DFT results

| compound | space group | system | theory | remark | result | experiment |
|---|---|---|---|---|---|---|
| C6 Cl4 O2 | P21/c | (001) in-plane biaxial strain of +1.5%, no out-of-plane cell relaxation | r2SCAN+D3(BJ) | - | calculated energy gap 1.6 eV | - |
| Al1 Co1 Rh1 | F-43m | in the CoCuAl lattice | PBEsol+DMFT | - | maximum dynamically screened moment of a d shell in the paramagnetic state 1.113 Bohr magnetons; largest instantaneous d-shell magnetic moment 1.711 Bohr magnetons; quasiparticle mass renormalization 2.563 | - |
| hunchunite (Au2Pb) | - | (001) in-plane biaxial strain of -1.5%, no out-of-plane cell relaxation | DFT-r2SCAN | - | nearest-neighbor distance averaged over all atoms 2.964 Å; minimum distance from Pb to its nearest neighbors 3.290 Å; maximum first-shell Pb–neighbour separation r_max 3.449 Å | - |
| Ta3Zr2Fe2 | C2/m | -1.2% biaxial strain in the (001) plane | DFT-HSE06 | - | calculated energy gap 0.0 eV | - |
| Co1 Pt2 W1 | I4/mmm | AFM, alternating (001) planes | DFT-r2SCAN | - | calculated energy gap 0.0 eV | - |
| URhGa5 | P4/mmm | - | PBEsol+SOC | doubtful: the average over energy may be far from the value at the Fermi level itself, and can even change the other way | electronic density of states near the Fermi level (within about 0.2 eV) 0.821 states/eV per atom | - |
| Sc4AuNi2Zn | R-3m | - | r2SCAN+rVV10 | - | formation energy from the elements -0.5 eV per atom | - |
| ordered NbVS2.5Se1.5 | P3m1 | under 3 GPa | HSE06+D3(BJ) | - | calculated energy gap 0.0 eV | - |
| Cu3 Ga1 | Fm-3m | - | LDA (VWN) | - | electronic density of states near the Fermi level (within about 0.2 eV) 0.268 states/eV per atom; average band velocity magnitude at E_F 11.75 10⁵ m/s | - |
| C10H8N2S | P-1 | at 3 GPa | MACE-MPA-0+D3(BJ) (machine-learned potential) | doubtful: it relaxed to a cell whose proportions differ from the given one's by over 8% | volume per atom 9 Å3/atom | C10H8N2S (P-1) at ambient pressure: volume 10.49 Å³/atom (120 K, diffraction) |
| In1 N6 Sc4 Y1 | P2/m | - | DFT-r2SCAN | - | average In-site bond length (6 nearest neighbors) 2.361 Å | - |
| Ag3 Au1 Ca1 | I4mm | - | DFT-PBEsol | - | volume per atom 21 Å3/atom | - |
| Cu1 Hg1 Te3 Tl1 | Cm | - | MACE-MPA-0 (machine-learned potential) | - | lowest zone-centre optic mode frequency (negative when imaginary) 28.51 cm⁻¹ | - |
| C1 In2 Zr2 | R-3m | - | DFT-HSE06 | - | calculated energy gap 0.0 eV | - |
| S2 Sb2 Se1 | R3m | - | B1WC | - | calculated energy gap 0.7 eV | S2 Sb2 Se1 (alloy, Pnma): band gap 1.42 eV (film, optical transmission) |
| SnPt2SSe5 | Cm | - | r2SCAN+D3(BJ) | - | formation energy from the elements -0.5 eV per atom | - |